Simulation summary

We ran r²SCAN on IrPb (P63/mmc) and found that its bulk modulus is 142 GPa.

We ran SevenNet-l3i5 (machine-learned potential) on niobium monoarsenide (I41md) (on the lattice of NbP) and found that its bulk modulus is 284 GPa. As measured, NbAs (tetragonal, I41md) has a bulk modulus of 179.6 GPa (powder, 300 K, high-pressure XRD).

We ran r²SCAN+D3(BJ) on TiSeS4 (P2/m) and found that its bulk modulus is 40 GPa.

When AgCd2AlSe4 (Cm) is calculated with PET-OMAD-S (machine-learned potential), the bulk modulus is 51 GPa.

When Mn2CrGeS6 (R3) is calculated with MACE-MPA-0 (machine-learned potential), the bulk modulus is 61 GPa.

We ran GGA-PBEsol on SrMg2NiF8 (P2/m) and found that its bulk modulus is 88 GPa.

We ran MEAM (force field) on Mn2Fe2Ni3 (R3m) and found that its bulk modulus is 166 GPa.

When Gd2Rh3Al (R-3m) is calculated with HSE, the bulk modulus is 131 GPa.

We ran GGA-PBEsol on Hf2ZrGe2 (P4/mbm) and found that its bulk modulus is 139 GPa.

When Y2Bi4O9 (C2/m) is calculated with MACE-MPA-0 (machine-learned potential), the bulk modulus is 85 GPa.

When Cs2ThCl6 (Fm-3m) is calculated with PET-OMat-S+D3(BJ) (machine-learned potential), the bulk modulus is 10 GPa.

We ran PET-OMAD-S (machine-learned potential) on gallium antimonate (P2/c) and found that its bulk modulus is 190 GPa.

When cubic tricobalt tetraselenide is calculated with GGA-PBEsol, the bulk modulus is 129 GPa.

We ran rVV10 on MoTaS4 (Pmmn) and found that its bulk modulus is 56 GPa.

We ran EAM (force field) on Co4Cu3 (I4/mmm) and found that its bulk modulus is 143 GPa.

We ran PET-OMat-S (machine-learned potential) on FeNi12Ag3 (P4/mmm) and found that its bulk modulus is 170 GPa.

We ran GGA-PBEsol on BaTiP2 (R-3m) and found that its bulk modulus is 76 GPa.

We ran GGA-PBEsol on Ni4Ru5Cu (P4/mmm) and found that its bulk modulus is 276 GPa.

When MnFeCo3Ni3 (Cccm) is calculated with SevenNet-l3i5 (machine-learned potential), the bulk modulus is 194 GPa.

We ran GFN1-xTB (tight binding) on AlB4N3As2 (R3m) and found that its bulk modulus is 185 GPa.

When Zn2Cd2SSe3 (P-421m) is calculated with SevenNet-0+D3(BJ) (machine-learned potential), the bulk modulus is 59 GPa.

We ran HSE on VRe (Imma) and found that its bulk modulus is 317 GPa.

When MgGe2O5 (P-1) is calculated with MACE-MPA-0 (machine-learned potential), the bulk modulus is 138 GPa.

When Rb2Ag2HfSe4 (C222) is calculated with r²SCAN, the bulk modulus is 23 GPa.

When Sn2Si5C (P3m1) is calculated with MACE-MPA-0 (machine-learned potential), the bulk modulus is 65 GPa.

When Pb5GeSn4 (R3m) is calculated with PET-MAD-S 1.6 (machine-learned potential), the bulk modulus is 38 GPa.

When Au3Li4 (Immm) is calculated with PET-OMat-S (machine-learned potential), the bulk modulus is 52 GPa.

We ran r²SCAN on GaAl3P3As (P3m1) and found that its bulk modulus is 86 GPa.

We ran GGA-PBEsol on ScTi2B6 (P6/mmm) and found that its bulk modulus is 242 GPa.

We ran PET-OMat-S (machine-learned potential) on NiPt5Cu4 (P4/mmm) and found that its bulk modulus is 190 GPa.

We ran PET-OMat-S (machine-learned potential) on Mg4Bi2N (I4/mmm) and found that its bulk modulus is 58 GPa.

We ran HSE06+D3 on Xe (Fm-3m) and found that its bulk modulus is 2 GPa. As measured, Xe (solid, Fm-3m) has a bulk modulus of 3.61 GPa.